Computed values

HSE predicts that tetragonal ZrHfZn (I4mm) has a calculated E_gap of 0.00 eV.
GGA-PBEsol gives Sn3Se4Te2 (P-3m1) a calculated E_gap of 0.00 eV.
r2SCAN+SOC predicts that tetragonal Mg3SnSe4 (P4/mmm) (keeping the Mg3SnS4 lattice) has a calculated E_gap of 0.00 eV.
GGA-PBEsol gives Zn6TiO8 (Fm-3m) (-0.75% uniaxial strain along [111]) a calculated E_gap of 1.43 eV.
HSE gives BaRu2C2 (I4/mmm) a calculated E_gap of 0.00 eV.
HSE predicts that rhombohedral LaFe2Ge (R-3m) has a calculated E_gap of 0.00 eV.
GLLB-SC gives triclinic Cd2PbS2Se (P1) a calculated E_gap of 1.83 eV.
HSE gives tetragonal HfTiN2O (I4mm) a calculated E_gap of 2.14 eV.
MS2 predicts that α-quartz silicon(IV) oxide (P3221) (pressure: 12 GPa) has a calculated E_gap of 7.01 eV. In the lab, SiO2 (quartz, P3121) at ambient pressure shows a band gap of 9.0 eV (approximate).
HSE predicts that tetragonal hafnium(IV) silicate (I41md) has a calculated E_gap of 5.10 eV. In the lab, HfSiO4 (amorphous) shows a band gap of 6.0 eV.
optB88-vdW gives trigonal TiPtS4 (P-3m1) (remark: doubtful: the gap is so narrow that the bands may be crossed or inverted) a calculated E_gap of 0.11 eV.
rVV10 predicts that Te4Bi3AsSe2 (Cm) has a calculated E_gap of 0.16 eV.
HSE predicts that Ga3Al5Sb8 (R3m) has a calculated E_gap of 1.12 eV.
HSE12 predicts that trigonal Ac2NOBr (P3m1) has a calculated E_gap of 2.91 eV.
HSE predicts that tetragonal Zr2PtSi2 (P4/mbm) has a calculated E_gap of 0.00 eV.
r2SCAN-L predicts that monoclinic Au3Ag2 (C2/m) (pressure: 4 GPa) has a calculated E_gap of 0.00 eV.
HSE gives B8 magnesium telluride (+1% (0001) biaxial strain) a calculated E_gap of 1.39 eV. When unstrained MgTe (phase not stated) is measured, the band gap is 3.49 eV.
BLYP gives tetragonal CaRhSi (P4/nmm) a calculated E_gap of 0.00 eV.
HSE gives BaSrSe2O8 (P-3m1) a calculated E_gap of 5.97 eV.
optPBE-vdW predicts that alpha-tungsten monocarbide (+0.8% [0001] uniaxial strain) has a calculated E_gap of 0.00 eV. Experiment gives unstrained WC (P-6m2) a band gap of 0 eV (a metal, no gap).
DD-RSH-CAM gives rhombohedral MgPb3Se3Te (R3m) a calculated E_gap of 1.71 eV.
HSE predicts that rhombohedral SrBi2HfO6 (R3) has a calculated E_gap of 4.29 eV.
HSE gives MnGe (P213) (at 15 GPa) a calculated E_gap of 0.00 eV. When MnGe (P213) at ambient pressure is measured, the band gap is 0 eV (a metal, no gap).
RS-DDH predicts that LiIn2SbTe2 (I-4m2) has a calculated E_gap of 1.09 eV.